Within HSE06 hybrid DFT, RbTiSe2 (C2/c) is found to have a heat of formation of -1.41 eV atom⁻¹. stishovite (SiO2) (P42/mnm) was studied in DFT (PBEsol), where its mean atomic volume equals 7.9 Å3/atom. Experimentally, it has a volume of 7.75 Å³/atom (diffraction).